First-principles data

According to GGA-PBE, Ba2TiRuO6 in Fm-3m has a volume of 13 Å³ per atom.

Experiment gives ZrS (P4/nmm) a volume of 19.88 Å³/atom (diffraction). At the LDA level, WC-type ZrS shows a volume of 17 Å³ per atom.

According to PET-OMat-S (machine-learned potential), Mn6In2CN in P4/mmm (-1.5% biaxial strain in the (001) plane) has a volume of 12 Å³ per atom.

According to GGA-PBE, Ba3Hf2SnO9 in P4/mmm has a volume of 15 Å³ per atom.

At the rVV10 level, GaInNSb in R3m shows a volume of 21 Å³ per atom.

According to GGA-PBE, KCdCl3 in Pm-3m has a volume of 29 Å³ per atom.

According to GGA-PBEsol, PdPt3Ni4Si8 in Pm has a volume of 13 Å³ per atom.

At the GGA-PBEsol level, In5P2Sb3 in R3m (-0.75% biaxial strain in the (11-20) plane) shows a volume of 31 Å³ per atom.

According to GGA-PBEsol, ordered Si0.25Ge0.75 in P-4m2 ((001) biaxial strain, ε = +3.6%) has a volume of 23 Å³ per atom.

According to PET-OMAD-S (machine-learned potential), Ga3Al3As2Sb4 in Cm has a volume of 27 Å³ per atom.

According to LDA, PdAl2Ge2 in P-3m1 has a volume of 17 Å³ per atom.

According to MACE-MPA-0 (machine-learned potential), KYHf2O6 in Amm2 has a volume of 14 Å³ per atom.

At the GGA-PBEsol level, NaLiBi2O6 in R3 shows a volume of 13 Å³ per atom.

Experiment gives NbN (Fm-3m) a volume of 10.47 Å³/atom (diffraction). At the LDA level, NbN in P63mc shows a volume of 13 Å³ per atom.

At the PBE+D3(BJ) level, B8N5P3 in P3m1 shows a volume of 10 Å³ per atom.

According to PET-OMat-S (machine-learned potential), Ag3Cu2NiSn2 in Pm ((001) biaxial strain, ε = -1.5%) has a volume of 17 Å³ per atom.

According to r2SCAN+D3(BJ), Sn5ZnO6 in Pmm2 (+1% uniaxial strain along [010]) has a volume of 17 Å³ per atom.

Measurements on HgTe (F-43m) find a volume of 33.50 Å³/atom (diffraction). At the GGA-PBE level, HgTe in F-43m shows a volume of 37 Å³ per atom.

According to GGA-PBEsol, TiMoCo6 in P-6m2 ((0001) biaxial strain, ε = +1.2%) has a volume of 11 Å³ per atom.

At the GGA-PBEsol level, AgCd2AlTe4 in P1 shows a volume of 32 Å³ per atom.

In the lab, unstrained AlAs (F-43m) shows a volume of 22.67 Å³/atom (diffraction). According to GGA-PBE, zinc-blende AlAs in F-43m (-0.8% biaxial strain in the (110) plane) has a volume of 23 Å³ per atom.

In the lab, SbO2 (Pna21) shows a volume of 12.83 Å³/atom (diffraction). According to r²SCAN, SbO2 in P42/mnm has a volume of 13 Å³ per atom.

At the GGA-PBEsol level, InGa2B2P5 in I-4m2 shows a volume of 17 Å³ per atom.

Measurements on unstrained YCd2 (P-3m1) find a volume of 24.09 Å³/atom (diffraction). According to PET-MAD-S 1.6 (machine-learned potential), YCd2 in P6/mmm ((11-20) biaxial strain, ε = +3%) has a volume of 25 Å³ per atom.

At the GGA-PBE level, ScTi4TaGa8 in C2/m (under uniaxial strain of -3% in the [001] direction) shows a volume of 16 Å³ per atom.

At the r²SCAN level, Mg3Ag4In in R-3m ((0001) biaxial strain, ε = +0.5%) shows a volume of 18 Å³ per atom.

In experiments on ScN (Fm-3m), the volume is 11.39 Å³/atom (diffraction). At the GGA-PBEsol level, ScN in P63/mmc shows a volume of 12 Å³ per atom.

According to rSCAN, W2TaN3 in P-6m2 has a volume of 10 Å³ per atom.

At the r2SCAN+D3(BJ)-ATM level, Ti2HfTa2Si5 in R3m shows a volume of 17 Å³ per atom.

At the PBE+U level, Sr3MnIrO6 in R-3c shows a volume of 14 Å³ per atom.

According to GGA-PBE, TiSi2O6 in C222 has a volume of 16 Å³ per atom.

At the r²SCAN level, Pb2AlBiO6 in Fm-3m shows a volume of 13 Å³ per atom.